When MoPt2Si3 (Pmc21) (+3% [100] uniaxial strain) is calculated with PET-OMat-S (machine-learned potential), the volume is 15.1 Å³ per atom. In experiments on unstrained MoPt2Si3 (Pmc21), the volume is 14.57 Å³/atom (293 K, diffraction). We ran r²SCAN+D3(BJ) on GaAl3P2Sb2 (P-4m2) (+3% biaxial strain in the (001) plane) and found that its volume is 24.8 Å³ per atom. When AlLi (P-6m2) is calculated with PBEsol, the volume is 15.9 Å³ per atom. When magnesium titanium trioxide (C2/m) is calculated with rigid-ion Morse (force field) (remark: doubtful: it relaxed to a cell whose proportions differ from the given one's by over 8%), the volume is 11.6 Å³ per atom. Measurements on MgTiO3 (R-3) find a volume of 10.25 Å³/atom (diffraction).